Simulation summary

| formula | space group | system | method | remark | result | experimental value |
|---|---|---|---|---|---|---|
| MnBO<sub>3</sub> | R-3c | - | HSE | - | calculated band gap 0.0 eV | - |
| BaYCuNiO<sub>5</sub> | P4mm | - | revTPSS | doubtful: it includes the strain energy of another functional's geometry | energy of formation -2.0 eV per atom | - |
| NiAgCu6 | Pmm2 | - | HSE | - | density of states within about 0.2 eV of the Fermi level 0.282 states/eV per atom | - |
| IrRhSi2 | P21/m | -1% biaxial strain in the (010) plane | GGA-PBEsol | - | volume 14 Å³ per atom | - |
| Hf<sub>2</sub>PtNi | P2<sub>1</sub>/m | - | PET-OMat-S (machine-learned potential) | - | bulk modulus 165 GPa | - |
| C5H5I3GaN | P21/c | - | rVV10 | - | mean distance from the I site to its first shell of neighbours 2.570 Å | - |
| In3Ga4P3Sb4 | R3m | - | PET-MAD-S 1.6 (machine-learned potential) | - | energy of formation -0.2 eV per atom | - |
| Hf<sub>7</sub>W<sub>6</sub>O<sub>30</sub> | P3 | - | r²SCAN | doubtful: the result may have an error that comes from the set-up or the analysis | mean distance from the Hf site to its first shell of neighbours 2.056 Å | - |
| Fe<sub>3</sub>PtNi<sub>4</sub> | C2/m | -1.5% isotropic strain within the (010) plane | PET-OMat-S (machine-learned potential) | - | energy relative to the unstrained cell 3.418 meV/atom; mean in-plane stress, positive in tension -3.198 GPa | - |
| full-Heusler Co<sub>2</sub>MnGa | - | +3.6% isotropic strain within the (001) plane | r²SCAN | - | calculated band gap 0.0 eV | unstrained Co2MnGa (L2_1 full Heusler, Fm-3m): band gap = 0 eV (metallic, no gap) |
| Tl<sub>4</sub>CdHgSi<sub>2</sub>Se<sub>8</sub> | P-42m | in the Tl<sub>4</sub>CdHgSi<sub>2</sub>Te<sub>8</sub> lattice | GW (G0W0@r²SCAN) | doubtful | extinction coefficient at 589 nm 0.111 | - |
| Ta<sub>3</sub>Co<sub>2</sub>Ga<sub>3</sub> | P-62m | - | r²SCAN | - | energy of formation -0.2 eV per atom | - |
| Pd<sub>3</sub>Cd | P6<sub>3</sub>/mmc | - | MACE-MPA-0 (machine-learned potential) | - | volume 17 Å³ per atom | - |
| Sc<sub>4</sub>RhAg<sub>3</sub> | P4/mmm | - | PET-OMAD-S (machine-learned potential) | - | volume 18 Å³ per atom | - |
| MgGeO3 | R32 | - | DD-r²SCANH | - | calculated band gap 6.3 eV | MgGeO3 (Pbca): optical gap = 5.68 eV (polycrystal, 295 K, diffuse reflectance) |
| β-SnS | Cmcm | +1.6% uniaxial strain along [010], other dimensions held | vdW-DF-cx | doubtful: the k-points may have missed a band edge, or a crossing of bands | calculated smallest direct gap 0.724 eV | unstrained SnS (orthorhombic, Pnma): smallest direct gap = 1.3 eV (approximate) |
| Cd<sub>3</sub>HgZn<sub>4</sub>S<sub>8</sub> | R3m | - | r²SCAN | - | mean electron mass 0.16 electron masses | - |
| Sr<sub>2</sub>MgH<sub>6</sub> | P-3m1 | uniaxially strained by +1% along [11-20] | DD-PBE0 | - | calculated band gap 4.0 eV | - |
| LaIr<sub>2</sub>In<sub>2</sub> | I4/mmm | - | SevenNet-l3i5 (machine-learned potential) | doubtful: it relaxed to a cell whose proportions differ from the given one's by over 8% | volume 23 Å³ per atom | - |
| rutile SnO<sub>2</sub> | - | - | MACE-MPA-0 (machine-learned potential) | - | energy relative to the Fd-3m structure -199.0 meV/atom | - |
| Zr6InBi | Pm-3 | - | HSE12s | - | density of states within about 0.2 eV of the Fermi level 1.032 states/eV per atom | - |
| BaZrO<sub>3</sub> | I4/mcm | +4.5% shear, axes [100] and [001] | GW (G0W0@r²SCAN) | - | calculated smallest direct gap 4.825 eV; median energy of the optical transitions 10.02 eV | unstrained BaZrO3 (cubic perovskite, Pm-3m): smallest direct gap = 4.89 eV (UV-visible transmittance) |
| WSBr4 | P-1 | on the lattice of WSCl4 | r²SCAN+rVV10 | - | median energy of the optical transitions 3.299 eV | - |
| ScAgCu4 | F-43m | - | HLE17 | - | density of states within about 0.2 eV of the Fermi level 0.606 states/eV per atom | - |